DFT results

With r²SCAN+rVV10, we obtain for LaCrO3 (Pnma) (spins ferromagnetic) a net magnetic moment μ of 0.60 μB per atom. With HSE06, we obtain for VSn2S3Se3 (P3m1) a net magnetic moment μ of 0.11 μB per atom. Calculations on PtMn3 (Pm-3m) with PBE (remark: not the ground state) yield a net magnetic moment μ of 0.57 μB per atom. With PBEsol, we obtain for Co3Pd (C2/m) (+1.5% biaxial strain in the (001) plane) a net magnetic moment μ of 1.36 μB per atom. With PBEsol, we obtain for MoMnP2 (P-3m1) (on the lattice of CrMnP2) a net magnetic moment μ of 0.31 μB per atom. Calculations on KNaCrF5 (Cmcm) with PBE+U yield a net magnetic moment μ of 0.38 μB per atom. With r2SCAN, we obtain for Rb2CuCoF6 (C2/m) a net magnetic moment μ of 0.40 μB per atom. With PW91, we obtain for KFe2S6 (Fd-3m) (remark: not the ground state) a net magnetic moment μ of 0.42 μB per atom. With PBE, we obtain for gamma′-Ni3Al (Pm-3m) (+1.6% uniaxial strain along [001]) a net magnetic moment μ of 0.17 μB per atom. Measurements on unstrained Ni3Al (Pm-3m) find a saturation moment per atom of 0.0563 μB (magnetization measurement). Calculations on NiFe (P4/nmm) (-2% biaxial strain in the (110) plane) with vdW-DF yield a net magnetic moment μ of 1.58 μB per atom. When unstrained NiFe (alloy, Fm-3m) is measured, the saturation moment per atom is 1.64 μB (magnetic induction). With r2SCAN, we obtain for BaSr2VO5 (I4/mcm) a net magnetic moment μ of 0.00 μB per atom. Calculations on LaGd3O6 (P3m1) with RPBE+U yield a net magnetic moment μ of 2.10 μB per atom. With PW91, we obtain for MnFeNi6 (P4/mmm) (-1.2% biaxial strain in the (110) plane) a net magnetic moment μ of 1.23 μB per atom. With LDA, we obtain for Mn3PdNi4 (Cmmm) a net magnetic moment μ of 1.58 μB per atom. Calculations on Sr4V2CO9 (Imm2) with PBE+U yield a net magnetic moment μ of 0.25 μB per atom. Calculations on EuIr2P2 (P3_221) with PBE+U yield a net magnetic moment μ of 1.40 μB per atom. With PBEsol, we obtain for YTiFe4 (F-43m) (remark: doubtful) a net magnetic moment μ of 0.96 μB per atom. Calculations on FeCoB (Cm) (+1.6% uniaxial strain along [010]) with LAK yield a net magnetic moment μ of 1.28 μB per atom. Calculations on Ni3Pd (Fm-3m) with PBE yield a net magnetic moment μ of 0.57 μB per atom. When Ni0.75Pd0.25 (alloy, Fm-3m) is measured, the saturation moment per atom is 0.59 μB. With revPBE, we obtain for Ni3Co3Al2 (P-6m2) a net magnetic moment μ of 0.56 μB per atom. Calculations on LuCo3B2 (P6/mmm) (on the lattice of LuOs3B2) with PBE yield a net magnetic moment μ of 0.12 μB per atom. Calculations on bcc Fe (Im-3m) with PBEsol yield a net magnetic moment μ of 2.14 μB per atom. In the lab, Fe (Im-3m) shows a saturation moment per atom of 2.18 μB (mean moment per iron atom). Calculations on Ni2Cu (I4/mmm) (+2% biaxial strain in the (001) plane) with PBE yield a net magnetic moment μ of 0.31 μB per atom. With PBEsol, we obtain for NiGaAs (F-43m) (on the lattice of NiSiAs) a net magnetic moment μ of 0.00 μB per atom.